Simulation summary

Cu2 Mg1 O2 Se2 Sr2 [I4/mmm, tetragonal]; MACE-MPA-0 (machine-learned potential); ΔEf -1.72 eV per atom
AlB2-type CrB2 [P6/mmm, hexagonal], +1% equibiaxial strain in (0001); DFT-HSE06 (remark: doubtful); mean atomic volume 8.1 Å³/atom [measured: unstrained CrB2 (P6/mmm): volume = 7.82 Å³/atom (diffraction)]
Cl6 Cs2 Na1 Ti1 [Fm-3m, cubic], external pressure of 6 GPa; SOGGA11; mean atomic volume 28.8 Å³/atom
Co2 Cu3 Ti5 [P3m1, trigonal]; DFT-r2SCAN; magnetic moment per atom 0.32 μB per atom
Ir1 Li5 O4 [C2/m, monoclinic]; TM (remark: doubtful: it includes the strain energy of another functional's geometry); ΔEf -1.59 eV per atom
Al3 B1 In1 P5 [R3m, rhombohedral], keeping the InAl3BAs5 lattice; DFT-HSE06; calculated minimum direct energy gap 0.967 eV; median photon energy of the optical transitions 5.210 eV
Al1 Bi3 Cd3 Ga2 Te3 [Cm, monoclinic], Cm ordered phase, 67% dissimilar pairs; r²SCAN+D4; mean atomic volume 33.2 Å³/atom
C5H5ClIAs [P2_1/m, monoclinic], external pressure of 3 GPa; HSE06+D3(BJ); calculated minimum direct energy gap 2.961 eV
C7H4Cl2Se [P2_1/m, monoclinic]; rVV10; mean atomic volume 13.4 Å³/atom
Na2SeO4 [Cmcm], +0.75% uniaxial strain along [010]; DFT-r2SCAN; a 5.883 angstrom; b-axis length 9.262 angstrom; cell parameter along the c axis 7.041 angstrom; density ρ 3.271 g/cm^3; average distance from each atom to its closest neighbor 1.839 angstrom; shortest O–neighbor distance in the first coordination shell 1.644 angstrom [measured: unstrained Na2SeO4 (orthorhombic, Fddd): density = 3.213 g/cm³ (290.55 K)]
Be1 Co2 Si1 [P4/mmm, tetragonal]; PET-OMat-S (machine-learned potential); polycrystalline shear modulus in the Voigt-Reuss-Hill approximation 111.4 GPa; Young's modulus E in the Hill approximation 285.2 GPa; elastic stiffness coefficient c11 311.9 GPa; elastic stiffness coefficient c12 190.2 GPa; elastic stiffness coefficient c13 146.3 GPa; elastic stiffness coefficient c33 355.4 GPa
Mo3WO12 [Cm], +3% biaxial strain in the (001) plane, other dimensions held; DFT (LDA) (remark: doubtful); hole conductivity effective mass (directional harmonic mean) 1.852 m_e
Al1 Cs1 Hg1 P2 [C2/m, monoclinic]; DFT-PBEsol; electron effective mass m* 0.22 m_e
HfSnS2Se2 [Cm]; HSE06+D3(BJ) (remark: doubtful); calculated minimum direct energy gap 1.073 eV
Bi1 H1 K1 Tl1 [P3m1, trigonal]; PET-OMat-S (machine-learned potential); bulk elastic modulus 12 GPa
TaNbNi2Si2 [Pmn21], at 12 GPa; DFT-PBEsol; mean atomic volume 12.6 Å³/atom